Calculated properties

| formula | symmetry | system | functional | remark | result | lab value |
|---|---|---|---|---|---|---|
| monoclinic hafnium tetrachloride | P2/c, monoclinic | +2% strain applied along the [100] axis | PET-MAD-S 1.6+D3(BJ) (machine-learned potential) | - | average volume per atom 27.5 Å3/atom | unstrained HfCl4 (P2/c): volume 27.35 Å³/atom (diffraction) |
| monoclinic Ga2AlInAsBi3 | Cm, monoclinic | at the lattice parameters of Ga2AlInAsSb3 | PBEsol | doubtful | N(E) within ~0.2 eV of EF 0.056 states/eV per atom | - |
| hexagonal Al3Sn | P63/mmc, hexagonal | - | PBEsol | - | formation enthalpy 0.13 eV per atom | - |
| monoclinic ordered TiVSi1.5Ge0.5 | Pm, monoclinic | -2% strain applied along the [010] axis | r²SCAN | - | longest Si–X distance (X = first-shell neighbor) 2.829 Å; average lateral strain 0.703 % | - |
| cubic perovskite CaNbO3 | Pm-3m, cubic | - | PBEsol | - | average volume per atom 12.6 Å3/atom | - |
| trigonal YLaAl2O6 | P-3m1, trigonal | at the lattice parameters of YLuAl2O6 | PBE | - | directionally averaged hole effective mass (harmonic mean) 1.732 m_0; Hill shear modulus 70.02 GPa; Hill-averaged Young's modulus 190.0 GPa; elastic stiffness c11 270.1 GPa; elastic stiffness c12 182.2 GPa | - |
| cubic MoH6 | Im-3m, cubic | - | LDA | doubtful | N(E) within ~0.2 eV of EF 0.247 states/eV per atom | - |
| NbMoTe4 | - | 2D slab | PBE | - | N(E) within ~0.2 eV of EF 0.355 states/eV per atom | - |
| tetragonal Cd4CBr4 | I4/mmm, tetragonal | - | PBE | - | average volume per atom 22.5 Å3/atom | - |
| tetragonal Pb3SnS4 | P4/mmm, tetragonal | +2.4% biaxial strain parallel to (110) | LDA | - | average volume per atom 25.2 Å3/atom | - |
| trigonal ordered Mg0.25Cd0.5Zn0.25Te | P3m1, trigonal | - | MACE-MPA-0+D3(BJ) (machine-learned potential) | - | Hill shear modulus 12.65 GPa; Hill-averaged Young's modulus 34.48 GPa; elastic stiffness c11 59.80 GPa; elastic stiffness c12 36.40 GPa; elastic stiffness c13 27.39 GPa; elastic stiffness c33 75.04 GPa | - |
| monoclinic Rb2Nb4V2O13 | C2/m, monoclinic | - | PBE+U | - | total magnetic moment per atom 0.00 Bohr magnetons per atom | - |
| rhombohedral ordered In0.5Al1.5O3 | R3, rhombohedral | - | LAK | doubtful: it includes the strain energy of another functional's geometry | formation enthalpy -2.93 eV per atom | - |
| cubic vanadium monoxide | - | +3% biaxial strain parallel to (110) | PBEsol+U | - | calculated E_gap 0.73 eV | - |
| TiMg | Pm-3m | - | LDA | - | N(E) within ~0.2 eV of EF 0.814 states/eV per atom; average Fermi velocity 2.166 10⁵ m/s; E − E(CuPt-type) 92.03 meV per atom | - |
| WMoO6 | Amm2 | - | HSE06@PBE | - | calculated E_gap 3.00 eV | - |
| trigonal ordered Hg0.5Zn0.5S | P3m1, trigonal | - | PBEsol | - | directionally averaged hole effective mass (harmonic mean) 0.173 m_0; Hill shear modulus 22.32 GPa; Hill-averaged Young's modulus 60.21 GPa; elastic stiffness c11 91.11 GPa; elastic stiffness c12 50.82 GPa | - |
| monoclinic ordered Ga0.5Al1.5BAs3 | Cm, monoclinic | -1% biaxial strain parallel to (001) | PBE | - | electron effective mass m* 0.22 m_0 | - |
| Pb3Cd3STe5 | Pmmm | - | SevenNet-0 (machine-learned potential) | - | average volume per atom 30.8 Å3/atom | - |
| tetragonal NaAgF2 | P4/mmm, tetragonal | - | r²SCAN | doubtful | directionally averaged hole effective mass (harmonic mean) 1.323 m_0 | - |
| Ga6AsN5 | P31m | -1.2% biaxial strain in the (0001) plane | GFN1-xTB (tight binding) | - | average volume per atom 14.1 Å3/atom | - |
| rhombohedral Bi2Se3 | R-3m | +3% biaxial strain in the (0001) plane | PET-OMat-S+D3(BJ) (machine-learned potential) | - | E_strained − E_unstrained 11.75 meV per atom; avg. in-plane stress (+ = tension) 2.042 GPa | - |
| cubic Rb2PtH6 | Fm-3m, cubic | - | PBEsol | without LO-TO splitting | ω_max(Γ) 2105 1/cm | - |
| tetragonal Tl2Pb2CuO6 | I4/mmm, tetragonal | under 2.5 GPa pressure | PBE | - | volumetric strain -2.822 % | - |
| hexagonal Cd2PH | P-6m2, hexagonal | under 6 GPa pressure | PBEsol+SOC | - | N(E) within ~0.2 eV of EF 0.090 states/eV per atom | - |
| rock-salt potassium chloride | - | - | LDA | - | average volume per atom 28.0 Å3/atom | volume 30.94 Å³/atom (diffraction) |
| Pt2LiZn | P4/mmm | - | PET-OMAD-S (machine-learned potential) | - | Hill shear modulus 57.66 GPa; Hill-averaged Young's modulus 153.3 GPa; elastic stiffness c11 182.5 GPa; elastic stiffness c12 127.3 GPa; elastic stiffness c13 129.2 GPa; elastic stiffness c33 212.1 GPa | - |
| orthorhombic lithium niobate | Pna21, orthorhombic | +2.4% biaxial strain parallel to (001) | RPBE | doubtful: it includes the strain energy of another functional's geometry | E_strained − E_unstrained -4.811 meV per atom | - |
| tetragonal Ni9GaAl2 | P4/mmm, tetragonal | - | LDA | - | total magnetic moment per atom 0.08 Bohr magnetons per atom | - |
| lime (CaO) | - | - | optB88-vdW | - | average volume per atom 14.0 Å3/atom | volume 13.91 Å³/atom (diffraction) |
| orthorhombic Ca2InGe | Fmmm, orthorhombic | - | vdW-DF-cx | doubtful: it includes the strain energy of another functional's geometry | formation enthalpy -0.57 eV per atom | - |
| cubic ZnMn2Se4 | Fd-3m, cubic | -1.5% biaxial strain parallel to (001) | PBEsol | - | ρ_calc 5.772 g cm⁻³; nearest-neighbor distance averaged over all atoms 2.444 Å; shortest bond length from Mn to its first coordination sphere 2.501 Å; longest Mn–X distance (X = first-shell neighbor) 2.539 Å; εzz (z normal to the (001) plane) 2.044 % | - |